Simulation summary

* 3R-ScCuO2: QSGW theoretical smallest direct gap 4.839 eV [experiment: optical gap 3.88 eV (3-layer polytype, powder, UV-vis absorption spectra)]
* BaPbTa2Se6 in P4/mmm: DFT (PBEsol) (remark: without LO-TO splitting) highest phonon wavenumber at q = 0 (without LO–TO splitting) 271 cm^-1
* Mg4BC in P-3m1, P-3m1 order with 100% unlike pairs: DFT (r2SCAN) cell volume per atom 14.7 Å^3/atom
* Ge3Cl4Br2 in P-3m1, on the lattice of Sn3Cl4Br2: GLLB-SC effective mass of electrons 0.75 m_0